formula, space group, system, expt., functional, remark, result
Co3 Fe5 Ni1 Pt1, P4mm, -, -, DFT-r2SCAN, -, magnetic moment 2.18 μB per atom
In1 S1, Pnnm, "aluminum incorporated on the sulfur sublattice, substituted fraction x = 1/16", -, DFT (LDA), doubtful: it includes the strain energy of another functional's geometry, substitution energy 2.01 eV
Ga2 S1 Se1, R3m, "atomically thin sheet, 3 monolayers", -, rev-vdW-DF2, -, electron effective mass 0.17 electron masses
As1 Sb1 Se2 Y4, P2/m, -, -, BEEF-vdW, -, density of states within about 0.4 eV of the Fermi level 0.380 states/eV per atom
Al2 C1 N2 Ti5, R3̄m, "neutral nitrogen antisite on the carbon site, 40-atom supercell", -, optPBE-vdW, -, density of states within about 0.4 eV of the Fermi level 0.458 states/eV per atom
Rh5 Si3, Pbam, -, -, DFT-r2SCAN, -, density of states within about 0.4 eV of the Fermi level 0.451 states/eV per atom
C2 Cr1 Sc2 (001), C2/m, 16.5 Å thick, -, HSE03, doubtful: it includes the strain energy of another functional's geometry, surface energy 2.14 J/m²
Mo1 Sn1 Ti1, I4/mmm, -, -, DFT-r2SCAN, -, density of states within about 0.2 eV of the Fermi level 0.735 states/eV per atom
Sc3PtGa5, P-62m, "(10-10) surface, 17.2 Å film", -, DFT-HSE06, -, density of states within about 0.2 eV of the Fermi level 0.306 states/eV per atom
TaSn3S4Se4, Pm, "sheet, 3 layers", -, DFT-r2SCAN, doubtful, density of states within about 0.2 eV of the Fermi level 0.220 states/eV per atom
In1 Sb1 Te2, -, atomically thin sheet, -, v2-sregTM, doubtful, density of states within about 0.4 eV of the Fermi level 0.304 states/eV per atom
As2 Cd1, I4₁22, "molybdenum incorporated on the cadmium sublattice, substituted fraction x = 1/16", -, r2SCAN+rVV10, -, net spin moment of the cell 3.977 μB; largest spin moment on one atom 2.826 μB
Hf1 P6 Zr5, C2/m, "tungsten incorporated on the zirconium sublattice (site 3 of 3), substituted fraction x = 1/15", -, DFT-r2SCAN, -, density of states within about 0.4 eV of the Fermi level 0.499 states/eV per atom
Ba1 S3 V1, -, "(110)-oriented film, roughly 11 Å in thickness, outermost S sites occupied by Se", -, DFT-PBEsol, -, density of states within about 0.2 eV of the Fermi level 0.651 states/eV per atom; spin polarisation near the Fermi level 67.65 %; largest spin moment on one atom 0.642 μB
In4Al3GaN2As6, Cm, -, -, DFT-HSE06, -, theoretical band gap 0.00 eV
Nb1 Pd2 (100), I4/mmm, 10.0 Å thick, -, mBEEF, -, work function 4.28 eV
BaN6, P21/m, "(010) surface, 4.3 Å film", -, DFT-PBEsol, -, theoretical smallest direct gap 3.478 eV
Ge3 Sb1 Te4 Y8, R3̄m, "neutral nitrogen interstitial, 32-atom supercell, referenced to the pure elements", -, rev-vdW-DF2, doubtful: it includes the strain energy of another functional's geometry, formation energy -0.60 eV
Al1 Ru5 Ti4, P4/mmm, "hafnium incorporated on the titanium sublattice (14-fold site), 5% Hf substitution", -, r2SCAN+SOC, -, density of states within about 0.4 eV of the Fermi level 0.260 states/eV per atom
filled skutterudite LaRu₄As₁₂, -, "tin incorporated on the arsenic sublattice, substituted fraction x = 1/24", -, DFT-HSE06, -, density of states within about 0.4 eV of the Fermi level 0.247 states/eV per atom
CuAsO4, C2/c, -, -, DFT-HSE06, -, theoretical widest gap near the Fermi level 2.733 eV; theoretical gap between filled and empty levels 2.733 eV
anti-bixbyite Zn₃N₂, -, "selenium incorporated on the zinc sublattice, substituted fraction x = 1/24", "Zn3N2 (cubic anti-bixbyite, Ia-3): optical gap 1.35 eV (film, optical transmittance and reflectance)", DFT-HSE06, -, theoretical widest gap near the Fermi level 0.875 eV; theoretical gap between filled and empty levels 0.875 eV
Al2 As3 Ga4 P3, Pm, "neutral gallium antisite on the arsenic site (site 2 of 3), 24-atom supercell", -, PBEsol+D3(BJ), -, theoretical gap between filled and empty levels 0.000 eV
Pd4 S1, P4̄2₁c, -, formation enthalpy -67 kJ/mol (298 K), TM, -, formation energy -0.21 eV per atom